formula  space group  system  functional  result  measured
ZnHfN2  P3m1  at 20 GPa  QSGW  theoretical smallest direct gap 4.481 eV  -
AlBN2  R3m  -  DFT-PBEsol  theoretical smallest direct gap 3.824 eV  -
Cs2CaMgAs2  P-4m2  -  vdW-DF3-opt1  theoretical smallest direct gap 1.387 eV  -
B2Cu2S3Se  C2, #5  -  DD-RSH-CAM  theoretical smallest direct gap 2.932 eV  -
AlAsB2P2  I-4m2, #119  -1% biaxial strain parallel to (001)  GW (G0W0@r2SCAN)  theoretical smallest direct gap 1.597 eV  -
SiSn  P63mc, #186  -  DFT (LDA)  theoretical smallest direct gap 0.349 eV  -
Se2Zr  P21/m, #11  in the ZrS2 lattice  hybrid DFT (HSE06)  theoretical smallest direct gap 1.101 eV  unstrained Se2Zr (P-3m1): smallest direct gap = 1.61 eV
Mg2GaPN4  Pmn21  -1.6% biaxial strain in the (001) plane  hybrid DFT (HSE06)  theoretical smallest direct gap 4.257 eV  -
MgO2Zn  R3m, #160  +2.4% biaxial strain parallel to (10-10)  GLLB-SC  theoretical smallest direct gap 3.687 eV  MgO2Zn (alloy, P63mc): band gap = 4.5 eV (film)
Mg2Pb2S5Sn  R3m, #160  ε_[0001] = -2.4%, uniaxial  HISS  theoretical smallest direct gap 1.281 eV; energy relative to the unstrained cell 3.422 meV/atom; uniaxial stress, positive in tension -1.994 GPa  -
trigonal Se  P3121  -  HSE06+D3(BJ)  theoretical smallest direct gap 1.817 eV  smallest direct gap = 1.95 eV (at an unstated temperature)
Al3Ga2N5  R3m, #160  -2.4% biaxial strain parallel to (0001)  hybrid DFT (HSE06)  theoretical smallest direct gap 4.342 eV  Al3Ga2N5 (alloy, P63mc): band gap = 5.0 eV (film, 10 K, band-edge photoluminescence peak)
CaO6PdSb2  R3, #146  in the CaPdBi2O6 lattice  HISS  theoretical smallest direct gap 2.633 eV  -
ZnSiSb2  I-42d  -  hybrid DFT (HSE06)  theoretical smallest direct gap 1.297 eV; hole mass (harmonic mean over directions) 0.147 m_e  -
Al5As2Ga2Sb5  R3m, #160  ε_[0001] = +2.4%, uniaxial  hybrid DFT (HSE06)  theoretical smallest direct gap 0.920 eV; energy relative to the unstrained cell 5.314 meV/atom; uniaxial stress, positive in tension 2.590 GPa  -
wurtzite GaN  P63mc  -1.2% uniaxial strain along [1-100]  DFT-PBEsol  theoretical smallest direct gap 1.871 eV  unstrained GaN (P63mc): band gap = 3.42 eV (direct)
AuGaSSe  I212121  on the lattice of AgGaSSe  hybrid DFT (HSE06)  theoretical smallest direct gap 0.685 eV  -
AsBa2Cs2Sb  P4mm, #99  under 1 GPa pressure  DFT (r2SCAN)  theoretical smallest direct gap 1.451 eV  -
γ-NOTa  -  +2.4% biaxial strain parallel to (100)  DD-r2SCANH  theoretical smallest direct gap 3.632 eV  unstrained NOTa (C2/m): smallest direct gap = 2.59 eV (powder, optical)
Ga2Na2O2SSe  Pm, #6  -2% biaxial strain parallel to (001)  hybrid DFT (HSE06)  theoretical smallest direct gap 3.550 eV  -
GeO4Ti  I-4m2, #119  -2% biaxial strain parallel to (001)  HLE17  theoretical smallest direct gap 2.604 eV  -
AlGaIn2P4  Pmm2, #25  in the In2GaAlAs4 lattice  GW (G0W0@HSE06)  theoretical smallest direct gap 1.552 eV  -
N2OZr2  I4/mmm, #139  -  hybrid DFT (HSE06)  theoretical smallest direct gap 3.074 eV  -
B2NP  P3m1, #156  +3% biaxial strain parallel to (11-20)  hybrid DFT (HSE06)  theoretical smallest direct gap 1.331 eV  -
PS2Se2Tl  C2, #5  -  hybrid DFT (HSE06)  theoretical smallest direct gap 1.748 eV  -
In2STe2  Imm2, #44  -  WC  theoretical smallest direct gap 0.833 eV  -
alpha-GeTe  R3m  -  HISS+SOC  theoretical smallest direct gap 1.204 eV  -
Ba4Pd4Te3Se  Imm2  +2% biaxial strain in the (010) plane  hybrid DFT (HSE06)  theoretical smallest direct gap 0.565 eV; energy relative to the unstrained cell 9.317 meV/atom; mean in-plane stress, positive in tension 2.533 GPa  -
CsKMg4P4Rb2  I4mm, #107  +1% biaxial strain parallel to (100)  DFT (LDA)  theoretical smallest direct gap 1.273 eV  -
In2Na2OSe3  C2, #5  in the Na2Ga2OSe3 lattice  hybrid DFT (HSE06)  theoretical smallest direct gap 2.342 eV  -
B2CaSe4  Cccm, #66  -  HISS+SOC  theoretical smallest direct gap 2.741 eV  -
2H-GaS  -  ε_[0001] = +0.75%, uniaxial  DD-r2SCANH  theoretical smallest direct gap 3.198 eV  unstrained GaS (P63/mmc): smallest direct gap = 3.05 eV